formula; symmetry; system; experiment; theory; remark; result
AgAlSe₂; P4̄m2; +2.4% biaxial strain in the (001) plane; unstrained AgAlSe2 (I-42d): volume = 23.83 Å³/atom (diffraction); PBEsol+D3(BJ); -; V/N 23.7 Å^3/atom
Cu2IrZn; P4/mmm; -; -; DFT-r2SCAN; -; "average DOS within approximately ±0.2 eV of the Fermi level 0.475 states/eV per atom; ⟨vF⟩ 5.163 10⁵ m/s"
AgIr₇; P4/mmm; -; -; DFT-r2SCAN; -; minimum optical phonon frequency ω_min at the Γ point (imaginary modes negative) 51.75 cm⁻¹
Zr2PdAg3In2; P-4m2; -; -; DFT (LDA); -; calculated band gap Eg 0.00 eV
YLu₃Co₄; Cm; -; -; SevenNet-l3i5 (machine-learned potential); doubtful: it relaxed to a cell whose proportions differ from the given one's by over 8%; "shear sound speed (polycrystalline) 1.322 km s⁻¹; Debye temperature from elastic constants 167.6 K"
In3GaS2Te4; P1; -; -; DFT-HSE06; doubtful: it includes the strain energy of another functional's geometry; ΔH_mix relative to Ga₂STe₂ (Cc) and In₂STe₂ (Cc) 1.597 meV per atom
NiSi₂P₃; Imm2; +3% uniaxial strain along [100]; NiSi2P3 (Imm2): a = 3.505, b = 11.071, c = 5.307 Å (X-ray diffraction, on the paper's own axes); DFT-r2SCAN; -; "a-axis lattice constant 3.613 Å; length of lattice vector b 11.07 Å; c-axis lattice parameter 5.215 Å; mass density 3.308 g/cm3; average nearest-neighbor distance 2.210 Å; smallest first-neighbour distance of phosphorus 2.184 Å"
ScRh₂NiB; P4/mmm; -; -; DFT (LDA); -; formation enthalpy -0.72 eV/atom
Y4Au3Li; P4/mmm; +2.4% biaxial strain in the (001) plane; -; DFT-HSE06; without LO-TO splitting; highest Γ-point phonon frequency 323 cm⁻¹
KAcTe₂; P6₃/mmc; -; -; PET-MAD-S 1.6 (machine-learned potential); -; V/N 41.1 Å^3/atom
La₆As₂SbBi₃; C2/m; at 6 GPa; -; PET-MAD-S 1.6 (machine-learned potential); without LO-TO splitting; highest Γ-point phonon frequency 163 cm⁻¹
HfTiHg; P4/nmm; -; -; vdW-DF-cx; -; calculated band gap Eg 0.00 eV
Ru₃Ir; Pmm2; -; -; DFT-r2SCAN; -; V/N 13.7 Å^3/atom
PdSnF₆; R3̄; +0.75% biaxial strain in the (0001) plane; -; PET-MAD-S 1.6 (machine-learned potential); without LO-TO splitting; highest Γ-point phonon frequency 528 cm⁻¹
Pt4SSe7; P3m1; -; -; HSE06+D3(BJ); doubtful: it includes the strain energy of another functional's geometry; formation enthalpy -0.45 eV/atom
Ge₇C; Amm2; -; -; DFT-r2SCAN; -; "a-axis lattice constant 3.834 Å; length of lattice vector b 7.666 Å; c-axis lattice parameter 10.87 Å; mass density 5.409 g/cm3; average nearest-neighbor distance 2.239 Å"
MgAg₂SnS₄; P4̄2m; -3% biaxial strain in the (001) plane, other dimensions held; -; DSH; -; calculated band gap Eg 2.30 eV
HfTiSe₂Te₂; P3̄m1; +1.5% uniaxial strain along [11-20], other dimensions held; -; r2SCAN+D3(BJ); -; minimum optical phonon frequency ω_min at the Γ point (imaginary modes negative) 25.07 cm⁻¹
CdZn3S3Se; P3m1; -; -; Stillinger-Weber (force field); -; bulk modulus 79 GPa
PdAgCu; P3m1; -; -; DFT-PBEsol; -; Debye temperature from elastic constants 310.1 K
CaLaAgSeTe₂; Cmcm; on the lattice of SrLaAgSeTe2; -; DFT-HSE06; -; calculated band gap Eg 1.64 eV
H₄PbNCl₃; R3; at 8 GPa; -; DFT-r2SCAN; -; calculated direct gap Eg,dir 2.651 eV
Eu₂Cu₂SiGe; P6̄m2; -; -; DFT-PBEsol; -; "shear sound speed (polycrystalline) 2.290 km s⁻¹; Debye temperature from elastic constants 279.0 K"
NaGaIn2F6; R-3m; -; -; DD-PBE0; -; calculated band gap Eg 5.11 eV